Simulation summary

According to PBE+D3(BJ), trigonal Ga3B3N5As (P3m1) has a lattice constant a of 2.801 Å, a lattice constant c of 17.57 Å, a density of 5.374 g/cm³, a mean distance to the nearest neighbour of 1.747 Å, a shortest distance from As to its first shell of neighbours of 2.453 Å and a longest distance from As to its first shell of neighbours of 2.453 Å.
At the PBE+D2 level, rhombohedral Co3NiSi8 (R-3m) (biaxial ε_∥ = -3%, (0001) plane) shows a density of states within about 0.4 eV of the Fermi level of 0.256 states/eV per atom.
According to PBE, rhombohedral MgB2ZrO6 (R-3) has a hole mass (harmonic mean over directions) of 2.109 m_e.
According to revPBE, monoclinic ordered SnSe0.2Te0.8 (C2/m) has a formation energy of -0.34 eV/atom.
According to PBEsol, tetragonal SnSi2Ge3 (I-4m2) (remark: doubtful: the gap is so narrow that the bands may be crossed or inverted) has a calculated smallest direct gap of 0.085 eV.
At the LDA level, a sheet of HfSSe (+1.6% uniaxial strain along a shortest lattice vector) shows a transverse strain in the plane of -0.300 %.
According to HSE06@PBE, trigonal ordered Cd0.5Zn0.5S (P3m1) (biaxial ε_∥ = -0.5%, (0001) plane) has a calculated band gap of 2.35 eV.
According to SevenNet-0 (machine-learned potential), monoclinic MgCo3O4 (Cm) has a lowest optical phonon at the zone centre (negative if imaginary) of 88.68 cm⁻¹.
At the PW91 level, 2H-WSe2 (P63/mmc) shows a calculated smallest direct gap of 1.562 eV. In experiments on it, the smallest direct gap is 1.71 eV (2H, 77 K, A exciton transition energy, exciton binding not added).
At the PBEsol level, orthorhombic La2Sc2InGa2N7 (Imm2) shows an electron effective mass of 0.91 m_e.
According to LDA (VWN), monoclinic CdSn2Se2Te (C2) has a density of states within about 0.4 eV of the Fermi level of 0.161 states/eV per atom.
At the r2SCAN level, cubic perovskite cesium tin fluoride shows a volume of 21.2 Å³/atom. Experiment gives CsSnF3 (P21/c) a volume of 22.72 Å³/atom (296 K, diffraction).